Computed values

- SiC (silicon carbide) in R-3m, #166: AM05 atomic volume 11.1 Å³/atom [lab value: SiC (51-layer polytype, R3m): volume = 10.34 Å³/atom (diffraction)]